With EV93, we obtain for the gadolinium copper oxide GdCuO2 in P6_3/mmc a largest spin moment on one atom of 6.735 μB.
With AM05, we obtain for La2CrMoO8 in C2 (+3% uniaxial strain along [001], other dimensions held) a largest spin moment on one atom of 1.637 μB.
Calculations on BaCoSiO6 in P312 (in the unit cell of BaIrSiO6) with LAK yield a largest spin moment on one atom of 1.941 μB.
With r²SCAN+SOC, we obtain for the manganese oxide MnO2 in Pnnm a largest spin moment on one atom of 2.684 μB and a largest orbital moment on one atom, in size of 0.017 μB. As measured, MnO2 (rutile, P42/mnm) has an ordered moment of 2.34 μB (for Mn, neutron scattering).
Calculations on the gadolinium gallium oxide GdGa3O6 in R3 (+1.2% [0001] uniaxial strain) with PBEsol yield a largest spin moment on one atom of 6.832 μB, an energy relative to the unstrained cell of 0.924 meV/atom and a uniaxial stress, positive in tension of 2.304 GPa.
Calculations on the palladium ruthenium fluoride PdRuF6 in R-3 (+0.5% biaxial strain parallel to (0001)) with HSE06 yield a largest spin moment on one atom of 1.720 μB.
Calculations on CaMnSi2O6 in R-3 (-3% [11-20] uniaxial strain) with HSE06 yield a largest spin moment on one atom of 4.458 μB, an energy relative to the unstrained cell of 4.179 meV/atom and a uniaxial stress, positive in tension of -3.446 GPa.
With rVV10, we obtain for the vanadium lead iodide VPb2I6 in C2/m a largest spin moment on one atom of 2.763 μB.
Calculations on CaMn2As2 in P21/m with HSE06 (remark: doubtful: it relaxed to a cell whose proportions differ from the given one's by over 8%) yield a largest spin moment on one atom of 4.606 μB.
With SCAN, we obtain for the cadmium mercury manganese telluride CdHgMn2Te4 in P3m1 (remark: not the ground state) a largest spin moment on one atom of 4.476 μB.
Calculations on the lanthanum aluminum nickel oxide La2AlNiO6 in C2/m with MS-PBEl yield a largest spin moment on one atom of 0.866 μB.
With optB88-vdW+U, we obtain for the chromium tin oxide CrSnO4 in Cmmm a largest spin moment on one atom of 2.105 μB.